DFT results

tetragonal AuLi$_{2}$AsTe$_{4}$ (P$\bar{4}$2m), (110)-plane biaxial strain: -0.8% | DFT (PBEsol) | V/N: 29 Å³/atom
rhombohedral Ti$_{8}$C$_{5}$ (R$\bar{3}$m), (0001)-plane biaxial strain: -3.6% | r2SCAN meta-GGA | calculated bandgap energy: 0.0 eV
monoclinic BaSnS$_{2}$ (P2$_{1}$/c), uniaxially strained by -1% along [010] | MACE-MPA-0 (machine-learned potential) | E(ε) − E(0): 0.328 meV atom⁻¹ | uniaxial stress (+ tensile, − compressive): -0.346 GPa
W2BSi (P-6m2), on the lattice of W2CSi | DFT (PBEsol) | K$_{0}$: 310 GPa
hcp Ag (P6$_{3}$/mmc) | WC | density of states within about 0.2 eV of the Fermi energy: 0.291 states/eV per atom
trigonal InAgB$_{2}$C$_{2}$ (P$\bar{3}$m1) | vdW-DF-cx | density of states within about 0.2 eV of the Fermi energy: 0.176 states/eV per atom
monoclinic Ni$_{3}$In$_{2}$Sb$_{2}$ (C2/m), [100]–[010] shear strain: +3% | DFT (PBE) | calculated bandgap energy: 0.0 eV
hexagonal PtPb, (10$\bar{1}$0)-plane biaxial strain: -0.5% | PET-MAD-S 1.6 (machine-learned potential) | E(ε) − E(0): 0.589 meV atom⁻¹ | average in-plane stress (tensile positive): -0.796 GPa
hexagonal LaCl$_{3}$ (P6$_{3}$/m), at a pressure of 2 GPa | DFT (PBEsol) | calculated minimum direct band gap: 4.080 eV; vs experiment: LaCl3 (P63/m) at ambient pressure: optical gap 6.53 eV (10 K, luminescence excitation spectrum)
rhombohedral HfTaCSi (R3m) | DFT (PBEsol) | V/N: 14 Å³/atom
Bi3AsSe2S (Cm), at 8 GPa | r2SCAN meta-GGA | density of states within about 0.2 eV of the Fermi energy: 0.456 states/eV per atom
tetragonal Hf$_{3}$TiCN$_{3}$ (P4mm), (110)-plane biaxial strain: +1% | r2SCAN meta-GGA | density of states within about 0.2 eV of the Fermi energy: 0.311 states/eV per atom | E(ε) − E(0): 4.141 meV atom⁻¹ | average in-plane stress (tensile positive): 5.817 GPa
orthorhombic SnSi$_{2}$Ge$_{3}$ (C222), (001)-plane biaxial strain: -2% | DFT (PBEsol) (remark: doubtful: the gap is so narrow that the bands may be crossed or inverted) | calculated bandgap energy: 0.1 eV
Li2ZnFeF7 (Ima2) | r2SCAN meta-GGA | largest local spin magnetic moment μ$_{spin}$: 4.290 μB
β-Ti$_{3}$Au (Pm$\bar{3}$n), (001)-plane biaxial strain: +2% | revTPSS | density of states within about 0.2 eV of the Fermi energy: 1.034 states/eV per atom
2H-AlN | r2SCAN meta-GGA (remark: without LO-TO splitting) | highest optical phonon frequency at Γ: 744 1/cm; vs experiment: AlN (F-43m): highest zone-centre phonon 646 cm⁻¹ (film, infrared spectroscopic ellipsometry)
orthorhombic Y$_{2}$AlSi$_{2}$ (Immm), (001)-plane biaxial strain: -0.75% | r2SCAN meta-GGA | longest Si–X distance (X = first-shell neighbor): 2.602 Å | ε$_{⊥}$ (normal to the (001) plane): 0.437 %
orthorhombic TaNb$_{2}$P$_{3}$ (Fdd2), +1.5% biaxial strain in (001), no Poisson relaxation | DFT (PBEsol) | nearest-neighbor distance averaged over all atoms: 2.535 Å | minimum first-shell distance around P: 2.535 Å | longest P–X distance (X = first-shell neighbor): 2.556 Å
3R-MoSe$_{2}$ (R3m), (0001)-plane biaxial strain: -1.5% | rev-vdW-DF2 | lowest Γ-point phonon frequency excluding acoustic modes (imaginary reported as negative): 164.4 1/cm
cubic Ba$_{2}$BiTaO$_{6}$, (110)-plane biaxial strain: +0.5% | PET-OMat-S (machine-learned potential) | E(ε) − E(0): 0.526 meV atom⁻¹ | average in-plane stress (tensile positive): 1.009 GPa
orthorhombic TaNb$_{5}$As$_{2}$P$_{4}$ (Imm2), uniaxial strain ∥ [001]: +1%, transverse dimensions constant | SevenNet-0 (machine-learned potential) | E(ε) − E(0): 1.191 meV atom⁻¹ | uniaxial stress (+ tensile, − compressive): 2.232 GPa
MgLiN (F-43m) | DFT (PBEsol) | V/N: 10 Å³/atom
orthorhombic ordered Cd$_{0.1}$Zn$_{0.9}$ (Amm2), at a pressure of 2.5 GPa | r2SCAN meta-GGA | V/N: 15 Å³/atom
HfSSe, two-dimensional crystal | WC | calculated minimum direct band gap: 0.651 eV
ScTeCl, sheet | r2SCAN meta-GGA | nearest-neighbor distance averaged over all atoms: 2.450 Å | out-of-plane distance between the outermost atoms: 5.908 Å | unit cell dimension a: 4.480 Å | length of lattice vector b: 6.240 Å
monoclinic ordered AlTe$_{0.25}$Se$_{0.375}$S$_{0.375}$ (Cm) | rev-vdW-DF2 | V/N: 25 Å³/atom
trigonal ordered Sn$_{0.5}$Ge$_{0.25}$Si$_{0.25}$ (P3m1) | DFT-LDA | lowest Γ-point phonon frequency excluding acoustic modes (imaginary reported as negative): 45.31 1/cm
orthorhombic ordered Ge$_{0.5}$Si$_{0.5}$O$_{2}$ (Cmmm), uniaxially strained by -0.75% along [100] | PET-MAD-S 1.6+D3(BJ) (machine-learned potential) | E(ε) − E(0): 0.758 meV atom⁻¹ | uniaxial stress (+ tensile, − compressive): -3.895 GPa
orthorhombic ordered Sn$_{0.25}$Si$_{0.75}$O$_{2}$ (Cmmm) | DFT (PBE) | V/N: 9 Å³/atom
cubic perovskite BaRuO$_{3}$ | r2SCAN meta-GGA | magnetization M: 0.5 μB per atom; vs experiment: saturation moment per atom 0.16 μB (3C cubic perovskite)
CuAu-ordered GaInSb2 (P-4m2) | DFT (PBE) (remark: without LO-TO splitting) | highest optical phonon frequency at Γ: 188 1/cm
monoclinic MgZn$_{2}$O$_{3}$ (Cm), uniaxially strained by +1.6% along [100] | DFT-LDA | electron band mass: 0.21 m_0